Within r²SCAN, the (100) surface of tetragonal Fe4Ni5Al10 in P4/m, No. 83 is found to have a work function φ of 4.28 eV.
Within r²SCAN, the (213) surface of MgRh2IrGaGe in Pnma is found to have a work function φ of 4.64 eV.
The (100) surface of orthorhombic Lu6Fe4Pd5 in Cmmm, No. 65 was studied in r²SCAN, where its work function φ equals 3.84 eV.
Within GGA-PBEsol, the (001) surface of tetragonal PaV2Si2C in P4/mmm, No. 123 is found to have a work function φ of 3.16 eV.
Within r²SCAN, the (10-14) surface of hexagonal LuHgHf2N2 in P6_3/mmc, No. 194 is found to have a work function φ of 3.88 eV.
The (101) surface of KPtGa6 in P4/nmm was studied in r²SCAN, where its work function φ equals 3.87 eV.
The (101) surface of orthorhombic ZrMnAl in Cmcm, No. 63 was studied in r²SCAN, where its work function φ equals 4.12 eV.
Within r²SCAN, the (01-18) surface of rhombohedral Ta4GeC3 in R-3m, No. 166 is found to have a work function φ of 3.64 eV.
Within r²SCAN, the (113) surface of Y2RuIr in P4/mmm is found to have a work function φ of 3.32 eV.
Within r²SCAN, the (111) surface of TaW4GeB2 in I4/mcm is found to have a work function φ of 4.30 eV.
The (100) surface of half-Heusler TiCoSn was studied in r²SCAN, where its work function φ equals 3.71 eV.
Within r²SCAN, the (10-11) surface of Y2ReIr3 in R-3m is found to have a work function φ of 3.02 eV.
Within GGA-PBEsol, the (10-12) surface of Ti5Si3 in P63/mcm is found to have a work function φ of 4.13 eV. When Ti5Si3 (P63/mcm) is measured, the work function is 3.71 eV.
The (301) surface of Ni8Si in I4/mmm was studied in r²SCAN, where its work function φ equals 4.98 eV.
Within r2SCAN+rVV10, the (10-17) surface of Y2C electride in R-3m is found to have a work function φ of 2.94 eV. Experiment gives Y2C (R-3m) a work function of 2.9 eV (polycrystal, photoelectron spectroscopy).
The (310) surface of tetragonal Ta4FeSi in P4/mcc, No. 124 was studied in r²SCAN, where its work function φ equals 4.22 eV.
Within r²SCAN, the (113) surface of tetragonal HfPt5Zn in P4/mmm, No. 123 is found to have a work function φ of 4.92 eV.
Within r²SCAN, the (110) surface of Nb5S4 in I4/m is found to have a work function φ of 3.48 eV.
The (001) surface of HfRuIrIn in P42/mmc was studied in r²SCAN, where its work function φ equals 3.93 eV.
The (170) surface of orthorhombic LaIr2InN in Cmcm, No. 63 was studied in r²SCAN, where its work function φ equals 3.32 eV.
The (001) surface of tetragonal BaCoGa6 in P4/mmm, No. 123 (treated as non-magnetic) was studied in GGA-PBEsol, where its work function φ equals 2.50 eV.
Within r²SCAN, the (0001) surface of trigonal Ni3Ru2Al6 in P-3m1, No. 164 (treated as non-magnetic) is found to have a work function φ of 4.50 eV.
The (0001) surface of rhombohedral Li14Pt5B10C10 in R-3m, No. 166 was studied in r2SCAN+D4, where its work function φ equals 6.26 eV.
Within r²SCAN, the (170) surface of orthorhombic TaNiB in Cmcm, No. 63 (treated as non-magnetic) is found to have a work function φ of 4.68 eV.